Volume: theory against experiment

### C20H8S2 (P21/c)
| source | value | notes |
|---|---|---|
| r2SCAN+rVV10 | 10.42 Å³/atom | calculated |
| PET-OMAD-S+D3(BJ) (machine-learned potential) | 10 Å³/atom | calculated |
| r2SCAN+D3(BJ) | 10.49 Å³/atom | calculated |
| rVV10 | 10.49 Å³/atom | calculated |
| r2SCAN+D3(BJ)-ATM | 10.63 Å³/atom | calculated |
| HSE06+D3(BJ) | 10.51 Å³/atom | calculated |
| HSE06+D3 | 10.92 Å³/atom | calculated |
| SevenNet-0+D3(BJ) (machine-learned potential) | 10.09 Å³/atom | calculated |
| lab | 10.75 Å³/atom | 173 K, diffraction |

### pyrochlore Hg2Ni2OF6
| source | value | notes |
|---|---|---|
| PBE+U | 13.19 Å³/atom | calculated |
| r2SCAN+U+rVV10 | 12.48 Å³/atom | calculated |
| r2SCAN+rVV10 | 12.42 Å³/atom | calculated |
| r2SCAN | 12.58 Å³/atom | calculated |
| r2SCAN+U | 12.65 Å³/atom | calculated |
| lab | 12.51 Å³/atom | diffraction |

### ZnSb2O6 (P42/mnm)
| source | value | notes |
|---|---|---|
| r2SCAN | 11.32 Å³/atom | calculated |
| LDA | 11.08 Å³/atom | calculated |
| HSE06 | 11.29 Å³/atom | calculated |
| PBE0 | 11.28 Å³/atom | calculated |
| HSEsol | 11.03 Å³/atom | calculated |
| PBE | 11.82 Å³/atom | calculated |
| vdW-DF3-opt2 | 11.58 Å³/atom | calculated |
| revPBE | 12.06 Å³/atom | calculated |
| lab | 11.19 Å³/atom | diffraction |

### (NH3OH)C3H2O2N9 (P1)
| source | value | notes |
|---|---|---|
| r2SCAN+rVV10 | 9.08 Å³/atom | calculated |
| r2SCAN+D3(BJ) | 9.218 Å³/atom | calculated |
| rVV10 | 9.327 Å³/atom | calculated |
| HSE06+D3(BJ) | 9.489 Å³/atom | calculated |
| lab | 9.53 Å³/atom | 296 K, diffraction |

### Li2WO4 (I41/amd)
| source | value | notes |
|---|---|---|
| r2SCAN | 10.65 Å³/atom | calculated |
| lab | 10.73 Å³/atom | diffraction |

### LaNi2P2 (I4/mmm)
| source | value | notes |
|---|---|---|
| LDA | 14.65 Å³/atom | calculated |
| r2SCAN | 15.49 Å³/atom | calculated |
| PBE | 15.52 Å³/atom | calculated |
| HSE06 | 15.1 Å³/atom | calculated |
| WC | 15.07 Å³/atom | calculated |
| MACE-MPA-0 (machine-learned potential) | 15.29 Å³/atom | calculated |
| PET-OMAD-S (machine-learned potential) | 14.92 Å³/atom | calculated |
| PBEsol | 14.92 Å³/atom | calculated |
| lab | 15.47 Å³/atom | diffraction |

### GdCrO3 (Pnma)
| source | value | notes |
|---|---|---|
| r2SCAN+U | 11.19 Å³/atom | calculated |
| BEEF-vdW | 11.54 Å³/atom | calculated |
| r2SCAN | 11.15 Å³/atom | calculated |
| r2SCAN+U+rVV10 | 11.09 Å³/atom | calculated |
| PBE+U | 11.53 Å³/atom | calculated |
| PBE | 11.32 Å³/atom | calculated |
| lab | 11.13 Å³/atom | diffraction |

### C3H5NS2 (P-1)
| source | value | notes |
|---|---|---|
| MACE-MPA-0+D3(BJ) (machine-learned potential) | 11.45 Å³/atom | calculated |
| r2SCAN+D3(BJ) | 10.93 Å³/atom | calculated |
| r2SCAN+rVV10 | 10.8 Å³/atom | calculated |
| rVV10 | 10.98 Å³/atom | calculated |
| HSE06+D3 | 11.46 Å³/atom | calculated |
| lab | 11.34 Å³/atom | 120 K, diffraction |

### Ag(C6H4N2)2(NO3) (C2)
| source | value | notes |
|---|---|---|
| HSE06+D3 | 11.21 Å³/atom | calculated |
| r2SCAN+rVV10 | 10.51 Å³/atom | calculated |
| CHGNet 0.3.0+D3(BJ) (machine-learned potential) | 10.79 Å³/atom | calculated |
| HSE06+D3(BJ) | 11.05 Å³/atom | calculated |
| r2SCAN+D3(BJ)-ATM | 10.76 Å³/atom | calculated |
| r2SCAN+D3(BJ) | 10.66 Å³/atom | calculated |
| rVV10 | 10.81 Å³/atom | calculated |
| PET-OMat-S+D3(BJ) (machine-learned potential) | 10.79 Å³/atom | calculated |
| lab | 11.46 Å³/atom | 293 K, diffraction |

### MnPtGa (P63/mmc)
| source | value | notes |
|---|---|---|
| LDA | 13.75 Å³/atom | calculated |
| optB86b-vdW | 14.5 Å³/atom | calculated |
| PBEsol | 14.21 Å³/atom | calculated |
| SevenNet-0 (machine-learned potential) | 15.1 Å³/atom | calculated |
| PET-OMat-S (machine-learned potential) | 15.08 Å³/atom | calculated |
| lab | 15.08 Å³/atom | diffraction |

### BaAg2As2 (I4/mmm)
| source | value | notes |
|---|---|---|
| optB88-vdW | 23.88 Å³/atom | calculated |
| PBEsol | 22.56 Å³/atom | calculated |
| r2SCAN | 23.54 Å³/atom | calculated |
| LDA | 21.99 Å³/atom | calculated |
| MACE-MPA-0 (machine-learned potential) | 24 Å³/atom | calculated |
| TPSS | 23.43 Å³/atom | calculated |
| PBE | 23.98 Å³/atom | calculated |
| HSE06 | 23.59 Å³/atom | calculated |
| lab | 23.02 Å³/atom | 295 K, diffraction |

### SbSI (Pnma)
| source | value | notes |
|---|---|---|
| r2SCAN | 31.87 Å³/atom | calculated |
| LDA | 27.05 Å³/atom | calculated |
| SevenNet-0+D3(BJ) (machine-learned potential) | 28.94 Å³/atom | calculated |
| PET-MAD-S 1.6+D3(BJ) (machine-learned potential) | 29.97 Å³/atom | calculated |
| PBE+D3 | 30.51 Å³/atom | calculated |
| PBE | 34.12 Å³/atom | calculated |
| HSE06+D3 | 27.78 Å³/atom | calculated |
| PET-OMAD-S+D3(BJ) (machine-learned potential) | 26.3 Å³/atom | calculated |
| lab | 29.73 Å³/atom | diffraction |
| lab | 29.49 Å³/atom | diffraction |